Computed values

[MACE-MPA-0+D3(BJ) (machine-learned potential)] tetragonal XeF2 (No. 139), under an applied pressure of 2 GPa: cell volume per atom = 20 A^3/atom
[r2SCAN meta-GGA] RuO2 (P42/mnm), -0.5% biaxial strain in the (110) plane: cell volume per atom = 10 A^3/atom; vs lab value: unstrained RuO2 (P42/mnm): volume = 10.45 Å³/atom (diffraction)
[rev-vdW-DF2] cinnabar-type HgSe (No. 154): cell volume per atom = 26 A^3/atom; vs lab value: HgSe (F-43m): volume = 28.07 Å³/atom (diffraction)
[DFT (PBEsol)] CoIr3Ge2 (P-6m2): cell volume per atom = 14 A^3/atom
[rev-vdW-DF2] orthorhombic In3B3N4P2 (No. 38): cell volume per atom = 16 A^3/atom
[DFT (PBEsol)] tetragonal Lu2ScO2 (No. 139): cell volume per atom = 21 A^3/atom
[DFT (PBEsol)] full-Heusler MnCo2Al, (001)-plane biaxial strain: +1.5%: cell volume per atom = 11 A^3/atom
[DFT (PBEsol)] tetragonal BaSnZrTiO6 (No. 99): cell volume per atom = 14 A^3/atom
[HSE06+D3] trigonal CaAl2SnO6 (No. 164): cell volume per atom = 11 A^3/atom
[r2SCAN meta-GGA] hexagonal MnO (No. 186): cell volume per atom = 14 A^3/atom; vs lab value: MnO (Fm-3m): volume = 10.97 Å³/atom (diffraction)
[r2SCAN meta-GGA] tetragonal RbLi2CrO4 (No. 121), nonmagnetic calculation: cell volume per atom = 13 A^3/atom
[r2SCAN meta-GGA] monoclinic GeSi8C (No. 8): cell volume per atom = 18 A^3/atom
[HSE06 hybrid DFT] orthorhombic Ge2N2O (No. 36), +0.75% axial strain in the [100] direction: cell volume per atom = 14 A^3/atom; vs lab value: unstrained Ge2N2O (Cmc21): volume = 13.68 Å³/atom (diffraction)
[r2SCAN meta-GGA] orthorhombic Y2LuHf3Ir6 (No. 71): cell volume per atom = 18 A^3/atom
[PET-OMat-S (machine-learned potential)] L10 NiPt: cell volume per atom = 13 A^3/atom
[HSE06 hybrid DFT] Zr2IrAu (Pmc21): cell volume per atom = 19 A^3/atom
[r2SCAN meta-GGA] GaBN2 (P-4m2), -1% uniaxial strain along [110]: cell volume per atom = 8 A^3/atom
[r2SCAN meta-GGA] tetragonal Cr8Ru (No. 139), (001)-plane biaxial strain: +1.5%: cell volume per atom = 12 A^3/atom
[PET-OMat-S (machine-learned potential)] orthorhombic CuCd2GaS4 (No. 31): cell volume per atom = 22 A^3/atom
[DFT (PBEsol)] hexagonal AuInO2 (No. 194): cell volume per atom = 15 A^3/atom
[SevenNet-0 (machine-learned potential)] monoclinic SrCaPt2O6 (No. 12): cell volume per atom = 12 A^3/atom
[vdW-DF3-opt2] orthorhombic PdAu5Cu4 (No. 65): cell volume per atom = 15 A^3/atom
[r2SCAN meta-GGA] orthorhombic TaCo (No. 51): cell volume per atom = 14 A^3/atom
[HISS] Sn4C2TeSe (P-6m2), at 3 GPa: cell volume per atom = 19 A^3/atom
[r2SCAN meta-GGA] monoclinic CoNi2Se4 (No. 12), (010)-plane biaxial strain: -0.5%: cell volume per atom = 16 A^3/atom
[vdW-DF] cubic NbRuFeIn (No. 216), (001)-plane biaxial strain: +3%: cell volume per atom = 17 A^3/atom
[MACE-MPA-0 (machine-learned potential)] rhombohedral HgIn4P4Te (No. 160): cell volume per atom = 28 A^3/atom
[PET-OMat-S (machine-learned potential)] rhombohedral Mg4Pt2PdAu (No. 166): cell volume per atom = 16 A^3/atom
[rVV10] FeNb2S6 (Cm), +1.6% uniaxial strain along [010]: cell volume per atom = 19 A^3/atom
[r2SCAN meta-GGA] rhombohedral Fe2CoPd3Ni2 (No. 160), under an applied pressure of 3 GPa: cell volume per atom = 13 A^3/atom
[PET-OMat-S (machine-learned potential)] tetragonal WCo2Ni (No. 123): cell volume per atom = 12 A^3/atom
[r2SCAN meta-GGA] Ti3Ni4 (R-3), at 3 GPa: cell volume per atom = 13 A^3/atom; vs lab value: Ti3Ni4 (R-3) at ambient pressure: volume = 13.23 Å³/atom (diffraction)